DFT results

r²SCAN+SOC predicts that a (110)-oriented potassium fluorozirconate surface [C2/c, #15] (film thickness 11.3 Å) has an EA of 0.9 eV.

HSE06 hybrid DFT gives a (010)-oriented Hg<sub>2</sub>ZnTe<sub>3</sub> surface [Cc, #9] (film thickness 13.5 Å) an EA of 4.1 eV.

HLE17 gives a (110)-oriented aluminum nitride surface [P4<sub>2</sub>/mnm, #136] (film thickness 9.4 Å) an EA of 3.7 eV. As measured, AlN (phase not stated) has an electron affinity of 1.9 eV (clean surface, approximate).

r2SCAN meta-GGA gives a (100)-oriented GaAl<sub>2</sub>P<sub>2</sub>Sb surface [I-4m2, #119] (film thickness 10.0 Å) an EA of 4.4 eV.

HSE06 hybrid DFT gives a free-standing 2D crystal of CaPb<sub>2</sub>Br<sub>6</sub> an EA of 3.6 eV.

PBEsol+D3(BJ) predicts that a (11-20)-oriented cesium strontium bromide surface [R3c, #161] (film thickness 12.5 Å) has an EA of 2.0 eV.

HSE06 hybrid DFT gives a (100)-oriented Ba<sub>2</sub>InO<sub>3</sub>F surface [P4/nmm, #129] (film thickness 4.2 Å) an EA of 2.4 eV.

DFT-LDA predicts that a sheet of stibnite Sb2S3 [Pnma] (2 layers) has an EA of 4.4 eV.

DFT-LDA predicts that a free-standing 2D crystal of orthorhombic germanium monosulfide (1L nanosheet) has an EA of 3.7 eV. In the lab, GeS (Pnma) shows an electron affinity of 4.11 eV (photoemission ionisation energy minus band gap).

HSE12s gives a neutral silicon antisite on the aluminum site in a sheet of AlPSiS (48-site supercell) (remark: doubtful) an EA of 4.3 eV.

HSE06 hybrid DFT gives a (100)-oriented BeCd<sub>3</sub>Te<sub>4</sub> surface [I-42m, #121] (film thickness 6.3 Å) an EA of 4.4 eV.

HSE06 hybrid DFT predicts that the (100) surface of SrSbO2Cl [Cmcm] (8.5 Å film) has an EA of 3.7 eV.